ωB97X run on CdI2-type HfSe₂, shear strain of +3.38% between the [112̄0] and [11̄00] directions finished: computed smallest direct gap = 6.255 eV [observed: unstrained HfSe2 (1T, P-3m1): smallest direct gap 2.02 eV (reflectivity)]
DFT (LDA) run on CoCrRhSe₄ [Cm, No. 8], parallel spins finished: net magnetic moment = 0.33 μB per atom
optB86b-vdW run on Tl₂AgRhCl₆ [Fm3̄m, No. 225] finished: hole mass (harmonic mean over directions) = 5.539 m_e
DFT (r2SCAN) run on Cd2SnGeBi4 [Ama2] finished: volume = 36.8 Å³ per atom
DFT (r2SCAN) run on Mg6S3SeTe2 [Cm] (remark: doubtful) finished: hole mass (harmonic mean over directions) = 0.607 m_e
DFT-PBEsol run on La₄Y₃AlO₁₂ [P1̄, No. 2], ε_biax = +2.4% in the (100) plane, all other strains zero finished: energy relative to the unstrained cell = 15.23 meV/atom, mean in-plane stress, positive in tension = 7.126 GPa
DFT-PBEsol run on CsZn₄Sb₂As [P4/mmm, No. 123] finished: density of states within about 0.2 eV of the Fermi level = 0.146 states/eV per atom, shear modulus (Hill average) = 13.17 GPa, Young's modulus (Hill average) = 34.56 GPa, elastic constant C11 = 52.52 GPa, elastic constant C12 = 28.35 GPa, elastic constant C13 = 21.48 GPa
WC run on TaNbN₂ [Pmma, No. 51] finished: density of states within about 0.2 eV of the Fermi level = 0.192 states/eV per atom
r2SCAN+rVV10 run on TaReTe₄ [Pmma, No. 51] finished: onset of strong absorption (10 per μm) = 1.104 eV, reflectance at 589 nm = 40.88 %, refractive index at 589 nm = 4.167, extinction coefficient at 589 nm = 1.222, refractive index at 193 nm = 1.537, extinction coefficient at 193 nm = 2.146
vdW-DF2 run on Sr6IrO [P-31m], +1.6% uniaxial strain along [0001] finished: volume = 40.0 Å³ per atom
MACE-MPA-0 (machine-learned potential) run on Ga₂Al₂B₃As₇ [R3m, No. 160], under 15 GPa finished: volume = 16.7 Å³ per atom
DFT-PBEsol run on TiCrPd₄ [C2/m, No. 12] (remark: not the ground state) finished: longitudinal speed of sound in a polycrystal = 5.175 km/s, transverse speed of sound in a polycrystal = 2.619 km/s, elastic Debye temperature = 360.0 K
HSEsol run on CsHgTlCl₆ [P312, No. 149], uniaxial strain ∥ [112̄0]: +1% finished: computed smallest direct gap = 3.290 eV
PET-OMat-S (machine-learned potential) run on Ir₂PtNiSi₄ [Amm2, No. 38] finished: bulk modulus = 201 GPa
DFT (r2SCAN) run on AgHg₂InSe₄ [C2, No. 5] finished: density = 6.757 g/cm³, mean distance to the nearest neighbour = 2.636 Å
DFT (r2SCAN) run on Sr₂HfAsO₆ [P2₁/c, No. 14] finished: formation energy = -2.84 eV per atom
MACE-MPA-0+D3(BJ) (machine-learned potential) run on KFeO₃ [R3̄, No. 148] finished: shear modulus (Hill average) = 26.02 GPa, Young's modulus (Hill average) = 66.72 GPa, Poisson's ratio (Hill average) = 0.282, longitudinal speed of sound in a polycrystal = 5.077 km/s, transverse speed of sound in a polycrystal = 2.797 km/s, elastic Debye temperature = 382.6 K
vdW-DF3-opt2 run on C₁₅Bi₂O₁₅W₃ [P1̄, No. 2], under 1 GPa (remark: doubtful: the cell isn't fully relaxed) finished: volume = 15.7 Å³ per atom [observed: C15Bi2O15W3 (P-1) at ambient pressure: volume 17.61 Å³/atom (diffraction)]
rev-vdW-DF2 run on ZnWO₄ [C2/c, No. 15] finished: hole mass (harmonic mean over directions) = 1.291 m_e
PET-OMAD-S (machine-learned potential) run on Al₄B₃As₇ [R3m, No. 160] finished: bulk modulus = 83 GPa
DFT (r2SCAN) run on Cs₂KAsF₆ [Fm3̄m, No. 225] finished: bulk modulus = 38 GPa
DFT-PBEsol run on Mg₃La₃Pt₂Pd [P6̄2m, No. 189] finished: formation energy = -0.79 eV per atom
DFT-PBEsol run on Ta₃NbRu₄ [I4/mmm, No. 139] finished: formation energy = -0.27 eV per atom
BEEF-vdW run on Na₂WBr₆ [Fm3̄m, No. 225] finished: lowest optical phonon at the zone centre (negative if imaginary) = -68.66 cm⁻¹